{"compound": "rubidium uranium oxide RbU2O6", "space_group": "Pmc21", "method": "r2SCAN", "maximum local moment m_max [μB]": 0.88, "magnetization [T]": 0.00, "ferromagnetic stabilization energy relative to the lowest competing magnetic order [meV per magnetic atom]": -6.7}
{"compound": "Rb2CrF4", "space_group": "Cmce", "method": "r2SCAN+U", "remark": "the magnetic order is undecided", "maximum local moment m_max [μB]": 3.10, "magnetization [T]": 0.37, "ferromagnetic stabilization energy relative to the lowest competing magnetic order [meV per magnetic atom]": 0.0}
{"compound": "lithium nickel iron oxide LiNi2FeO4", "space_group": "P2/c", "method": "r2SCAN+U", "maximum local moment m_max [μB]": 3.96, "magnetization [T]": 0.80, "ferromagnetic stabilization energy relative to the lowest competing magnetic order [meV per magnetic atom]": -92}
{"compound": "stannite-type FeCu2GeS4", "method": "r2SCAN", "maximum local moment m_max [μB]": 3.22, "magnetization [T]": 0.00, "ferromagnetic stabilization energy relative to the lowest competing magnetic order [meV per magnetic atom]": -11, "expt.": "ordered moment 3.5 μB (for Fe, 4.2 K, powder neutron diffraction)"}
{"compound": "lithium magnesium manganese telluride LiMgMn2Te4", "space_group": "I-4", "method": "PBE", "maximum local moment m_max [μB]": 4.06, "magnetization [T]": 0.41, "abs(P(E_F)) [%]": 100, "ferromagnetic stabilization energy relative to the lowest competing magnetic order [meV per magnetic atom]": 7}
{"compound": "gallium ruthenium oxide GaRuO4", "space_group": "P21/c", "method": "HSE06", "maximum local moment m_max [μB]": 1.53, "magnetization [T]": 0.00, "ferromagnetic stabilization energy relative to the lowest competing magnetic order [meV per magnetic atom]": -114}
{"compound": "Ti2Eu2O5S2", "space_group": "I4/mmm", "method": "r2SCAN", "remark": "the magnetic order is undecided", "maximum local moment m_max [μB]": 6.16, "magnetization [T]": 0.83, "abs(P(E_F)) [%]": 98, "ferromagnetic stabilization energy relative to the lowest competing magnetic order [meV per magnetic atom]": 0.0}
{"compound": "Ti2Bi2Sr2OF2", "space_group": "I4/mmm", "method": "r2SCAN", "maximum local moment m_max [μB]": 0.56, "magnetization [T]": 0.00, "abs(P(E_F)) [%]": 0.0, "ferromagnetic stabilization energy relative to the lowest competing magnetic order [meV per magnetic atom]": -34}
{"compound": "Cr2CuSe3Cl", "space_group": "P41", "method": "r2SCAN", "maximum local moment m_max [μB]": 2.96, "magnetization [T]": 0.50, "ferromagnetic stabilization energy relative to the lowest competing magnetic order [meV per magnetic atom]": 15, "expt.": "Cr2CuSe3Cl (spinel, Fd-3m): saturation moment per atom 0.629 μB"}
{"compound": "MnZnGe2N4", "space_group": "P21", "method": "r2SCAN", "maximum local moment m_max [μB]": 3.88, "magnetization [T]": 0.00, "ferromagnetic stabilization energy relative to the lowest competing magnetic order [meV per magnetic atom]": -106}
{"compound": "sodium barium vanadium sulfide Na2BaVS4", "space_group": "P-421c", "method": "r2SCAN", "maximum local moment m_max [μB]": 0.86, "magnetization [T]": 0.00, "ferromagnetic stabilization energy relative to the lowest competing magnetic order [meV per magnetic atom]": -2}
{"compound": "LiY2C", "space_group": "P-3m1", "method": "r2SCAN", "maximum local moment m_max [μB]": 0.05, "magnetization [T]": 0.05, "abs(P(E_F)) [%]": 0.0, "ferromagnetic stabilization energy relative to the lowest competing magnetic order [meV per magnetic atom]": 11.8}
{"compound": "niobium manganese boride NbMn2B4", "space_group": "Immm", "method": "r2SCAN", "maximum local moment m_max [μB]": 2.37, "magnetization [T]": 0.88, "abs(P(E_F)) [%]": 26, "ferromagnetic stabilization energy relative to the lowest competing magnetic order [meV per magnetic atom]": 62}
{"compound": "MgMn", "space_group": "Pm-3m", "method": "r2SCAN", "maximum local moment m_max [μB]": 4.19, "magnetization [T]": 0.00, "abs(P(E_F)) [%]": 0.0, "ferromagnetic stabilization energy relative to the lowest competing magnetic order [meV per magnetic atom]": -58}
{"compound": "cobalt nickel beryllium phosphide Co3Ni2Be4P", "space_group": "P4/nmm", "method": "r2SCAN", "remark": "the magnetic order is undecided", "maximum local moment m_max [μB]": 0.57, "magnetization [T]": 0.04, "abs(P(E_F)) [%]": 20, "ferromagnetic stabilization energy relative to the lowest competing magnetic order [meV per magnetic atom]": 1}
{"compound": "lithium uranium antimonide Li3U2Sb3", "space_group": "P63/mcm", "method": "PBE", "maximum local moment m_max [μB]": 2.40, "magnetization [T]": 0.32, "abs(P(E_F)) [%]": 80, "ferromagnetic stabilization energy relative to the lowest competing magnetic order [meV per magnetic atom]": 34}
{"compound": "MgZn2-type Be2Cr", "method": "r2SCAN", "maximum local moment m_max [μB]": 2.65, "magnetization [T]": 0.00, "ferromagnetic stabilization energy relative to the lowest competing magnetic order [meV per magnetic atom]": -369}
{"compound": "Cu13Ti5Se16", "space_group": "I-42m", "method": "r2SCAN+rVV10", "remark": "the magnetic order is undecided", "maximum local moment m_max [μB]": 0.88, "magnetization [T]": 0.02, "abs(P(E_F)) [%]": 100, "ferromagnetic stabilization energy relative to the lowest competing magnetic order [meV per magnetic atom]": 0.0}
{"compound": "lithium iron fluoride Li4Fe3F12", "space_group": "C2", "method": "r2SCAN+U", "maximum local moment m_max [μB]": 4.06, "magnetization [T]": 0.36, "ferromagnetic stabilization energy relative to the lowest competing magnetic order [meV per magnetic atom]": -30}
{"compound": "KCrF3", "space_group": "I4/mcm", "method": "r2SCAN", "maximum local moment m_max [μB]": 3.08, "magnetization [T]": 0.00, "ferromagnetic stabilization energy relative to the lowest competing magnetic order [meV per magnetic atom]": -6, "expt.": "KCrF3 (C2/m): ordered moment 3.34 μB (for Cr, at 10 K, by neutron diffraction, on a polycrystal)"}
{"compound": "strontium lanthanum nickel oxide SrLaNiO4", "space_group": "P4/mmm", "method": "r2SCAN", "remark": "the magnetic order is undecided", "maximum local moment m_max [μB]": 1.02, "magnetization [T]": 0.00, "abs(P(E_F)) [%]": 21, "ferromagnetic stabilization energy relative to the lowest competing magnetic order [meV per magnetic atom]": -1}
{"compound": "ytterbium chromium arsenide YbCrAs", "space_group": "P4/nmm", "method": "r2SCAN", "maximum local moment m_max [μB]": 3.52, "magnetization [T]": 0.00, "abs(P(E_F)) [%]": 0.0, "ferromagnetic stabilization energy relative to the lowest competing magnetic order [meV per magnetic atom]": -569}
{"compound": "copper nickel oxide Cu5Ni2O7", "space_group": "P1", "method": "r2SCAN", "maximum local moment m_max [μB]": 1.54, "magnetization [T]": 0.00}
{"compound": "Lu-Fe-Al compound LuFe4Al8", "space_group": "I4/mmm", "method": "r2SCAN", "maximum local moment m_max [μB]": 1.95, "magnetization [T]": 0.43, "abs(P(E_F)) [%]": 45, "ferromagnetic stabilization energy relative to the lowest competing magnetic order [meV per magnetic atom]": 5, "expt.": "ordered moment 1.3 μB (for Fe)"}
{"compound": "magnesium nickel titanium oxide MgNiTiO4", "space_group": "Imma", "method": "r2SCAN+U", "maximum local moment m_max [μB]": 1.67, "magnetization [T]": 0.00, "ferromagnetic stabilization energy relative to the lowest competing magnetic order [meV per magnetic atom]": -97}
{"compound": "calcium lead osmium oxide CaPb2OsO6", "space_group": "P21/c", "method": "r2SCAN", "maximum local moment m_max [μB]": 0.96, "magnetization [T]": 0.17, "abs(P(E_F)) [%]": 100, "ferromagnetic stabilization energy relative to the lowest competing magnetic order [meV per magnetic atom]": 30}
{"compound": "TlMnO4H3", "space_group": "C2", "method": "r2SCAN+U+rVV10", "maximum local moment m_max [μB]": 2.57, "magnetization [T]": 0.00, "ferromagnetic stabilization energy relative to the lowest competing magnetic order [meV per magnetic atom]": -1}
{"compound": "Cs5(O2)2(OH)3·H2O", "space_group": "P1", "method": "r2SCAN", "remark": "the magnetic order is undecided", "maximum local moment m_max [μB]": 0.33, "magnetization [T]": 0.07}
{"compound": "ThMnCoSrO6", "space_group": "P-1", "method": "r2SCAN+U", "maximum local moment m_max [μB]": 2.78, "magnetization [T]": 0.59, "ferromagnetic stabilization energy relative to the lowest competing magnetic order [meV per magnetic atom]": 22}
{"compound": "Lu5As3P", "space_group": "P4/nmm", "method": "r2SCAN", "remark": "the magnetic order is undecided", "maximum local moment m_max [μB]": 0.19, "magnetization [T]": 0.02, "abs(P(E_F)) [%]": 6, "ferromagnetic stabilization energy relative to the lowest competing magnetic order [meV per magnetic atom]": 0.0}
{"compound": "silver nickel fluoride Ag3NiF6", "space_group": "P4/mmm", "method": "r2SCAN+U", "maximum local moment m_max [μB]": 1.71, "magnetization [T]": 0.00, "ferromagnetic stabilization energy relative to the lowest competing magnetic order [meV per magnetic atom]": -76}
{"compound": "europium hafnium oxide EuHfO3", "space_group": "I4/mcm", "method": "r2SCAN", "maximum local moment m_max [μB]": 6.77, "magnetization [T]": 1.20, "ferromagnetic stabilization energy relative to the lowest competing magnetic order [meV per magnetic atom]": 2}